Computed values

r2SCAN meta-GGA predicts that RuCo4Ga3 (P4/mmm) (remark: doubtful: it includes the strain energy of another functional's geometry) has an E_f of -0.05 eV atom⁻¹.
HSE06 hybrid DFT predicts that ordered Ga₀.₃₇₅Al₀.₆₂₅P₀.₈₇₅As₀.₁₂₅ (R3m) (under biaxial strain of +1.5% in the (0001) plane) has a theoretical E_g (direct) of 2.386 eV, an E(ε) − E(0) of 5.099 meV per atom and a ⟨σ_∥⟩ (tension positive) of 2.784 GPa.
HISS predicts that GdO2 (Fm-3m) has an average volume per atom of 13.6 Å^3/atom.
TM predicts that AlSiTaO6 (P42nm) has an electron effective mass m* of 0.94 mₑ.
r2SCAN meta-GGA gives PbNi₂Cl₆ (P3̄1m) an E_f of -1.12 eV atom⁻¹.
WC gives ScIrCoGe (F-43m) a DOS near E_F (about ±0.2 eV) of 0.327 states/eV per atom, an average Fermi velocity of 4.456 10⁵ m/s, an electron spin polarization in an energy window around E_F of 89.52 % and a max. atomic spin moment m_s of 0.977 μB.
DFT-LDA gives ZnHgTe2 (P21/m) (remark: doubtful: it includes the strain energy of another functional's geometry) an E_f of -0.12 eV atom⁻¹.
rSCAN gives Be3N2 (P63/mmc) an electron effective mass m* of 0.35 mₑ.
DFT (PBEsol) gives Sc₃Pb₇ (Cmmm) a DOS near E_F (about ±0.2 eV) of 0.537 states/eV per atom, a G_Hill of 21.34 GPa, an E_VRH of 57.18 GPa, a polycrystalline Poisson's ratio ν (Hill average) of 0.340, a polycrystalline longitudinal elastic wave velocity v_l of 2.931 km/s and a transverse sound velocity v_t of the polycrystalline aggregate of 1.444 km/s.
r2SCAN meta-GGA predicts that WAs2 (C2/m) has an E_f of -0.07 eV atom⁻¹.
mBJ predicts that PbRuO₃ (P2₁/m) (at 6 GPa) has a reciprocal of the direction-averaged inverse hole effective mass of 0.584 mₑ.
MACE-MPA-0 (machine-learned potential) gives rock-salt scandium mononitride (Fm3̄m) (under biaxial strain of +0.5% in the (001) plane) an average volume per atom of 11.6 Å^3/atom. Measurements on unstrained ScN (Fm-3m) find a volume of 11.46 Å³/atom (diffraction).
HSE06 hybrid DFT predicts that EuAuTeF (P4/nmm) (remark: doubtful) has a theoretical bandgap energy of 1.21 eV.
GFN1-xTB (tight binding) gives TaW3S2Se6 (P-6m2) a DOS near E_F (about ±0.4 eV) of 0.263 states/eV per atom.
r2SCAN+rVV10 predicts that Co₆In₅Al (Cmmm) has a net magnetization of 0.37 Bohr magnetons per atom.
AM05 predicts that Nb3VPt8 (Immm) has a DOS near E_F (about ±0.4 eV) of 0.585 states/eV per atom.
DFT (PBEsol) gives RbTlZn₂P₂ (P3̄m1) a G_Hill of 27.41 GPa, an E_VRH of 68.16 GPa, a stiffness matrix element C11 of 114.8 GPa, a stiffness matrix element C12 of 39.48 GPa and a stiffness matrix element C13 of 17.23 GPa.
HSE06 hybrid DFT predicts that ordered HfSTe₀.₅Se₀.₅ (Imm2) (remark: doubtful: it includes the strain energy of another functional's geometry) has an E_f of -1.47 eV atom⁻¹.
DFT (PBEsol) gives B2 strontium telluride (at 1 GPa) an absorption edge at α = 10 μm⁻¹ of 1.708 eV, a reflectance (589 nm) of 30.43 %, a n at 589 nm of 3.287, a k (589 nm) of 0.722, a n at 193 nm of 1.462 and a k (193 nm) of 2.374. In the lab, SrTe (Fm-3m) at ambient pressure shows a refractive index of 2.408 (at 589 nm).
HSE06 hybrid DFT gives Zr2FeN (P63/mmc) a theoretical bandgap energy of 0.00 eV.
optB88-vdW predicts that SrAl₂TiO₆ (R32) (with the lattice vectors of SrAl₂ZrO₆) has a reciprocal of the direction-averaged inverse hole effective mass of 1.375 mₑ.
vdW-DF2 predicts that ordered In₀.₂₅Al₀.₇₅Sb₀.₇₅As₀.₂₅ (P3m1) (under biaxial strain of +1% in the (112̄0) plane) has a theoretical bandgap energy of 0.00 eV.
DFT (PBEsol) gives NaBa₂Sr₂B₃N₆ (Fmmm) an ε(0) of 15.8.
DFT-LDA predicts that nickel germanide (NiGe) (C2/m) has a DOS near E_F (about ±0.2 eV) of 0.395 states/eV per atom and an average Fermi velocity of 5.607 10⁵ m/s.
r2SCAN+D3(BJ) gives C₃H₂₀N₄S₁₀ (Fmm2) a lattice parameter along the a axis of 8.031 angstrom, a unit-cell parameter b of 19.55 angstrom, a c-axis length of 12.76 angstrom, a mass density of 1.435 g/cm3, a ⟨d_NN⟩ of 1.281 angstrom and a minimum first-shell distance around S of 1.368 angstrom.
DFT (PBEsol) predicts that SnC (R3m) has an average volume per atom of 15.9 Å^3/atom.
HSE06 hybrid DFT predicts that FeCuC₅N₆O (I4mm) (under biaxial strain of +0.8% in the (110) plane) has a net magnetization of 0.07 Bohr magnetons per atom.
DFT (PBEsol) gives ilmenite-type cadmium titanium oxide an E_f of -2.37 eV atom⁻¹. Experimentally, it has a formation enthalpy of -2.551 eV/atom (298 K, Barin's thermochemical tables).
MACE-MPA-0 (machine-learned potential) gives NbAl3 (Pm-3m) an E_f of -0.27 eV atom⁻¹. Experiment gives NbAl3 (I4/mmm) a formation enthalpy of -28.4 kcal/mol, or -0.308 eV/atom (298 K).
rev-vdW-DF2 predicts that Al₂TeS₄ (C2/m) (with the lattice vectors of In₂TeS₄) has a bulk elastic modulus of 10 GPa.
MACE-MPA-0 (machine-learned potential) predicts that Sr₄WSnO₈ (P4/mmm) (+4.5% [100] uniaxial strain, lateral dimensions fixed) has an E(ε) − E(0) of 16.69 meV per atom and a uniaxial stress (+ tensile, − compressive) of 7.181 GPa.
r2SCAN meta-GGA gives RuCo₄Ir₃ (Pmmm) a net magnetization of 0.77 Bohr magnetons per atom.